First-principles data

MoCrIr2 (P4/mmm)
functional: r²SCAN
volume: 14.2 Å³ per atom

Na2CaTeS4 (Imma)
functional: r²SCAN
volume: 22.6 Å³ per atom

Rb2PdC2 (P-3m1)
functional: r²SCAN
volume: 26.5 Å³ per atom
lab value: volume 26.30 Å³/atom (diffraction)

Y6TeSe5 (C2/m)
functional: r2SCAN+rVV10
volume: 24.6 Å³ per atom

Ca3RhP2 (Pnma)
functional: r²SCAN
volume: 22.3 Å³ per atom

C7H17NO7S (P-1)
functional: r2SCAN+rVV10
volume: 7.8 Å³ per atom

Tl2Ru2O7 pyrochlore
functional: r²SCAN
volume: 12.1 Å³ per atom

Li6SnI8 (Fm-3m)
functional: r2SCAN+rVV10
volume: 29.4 Å³ per atom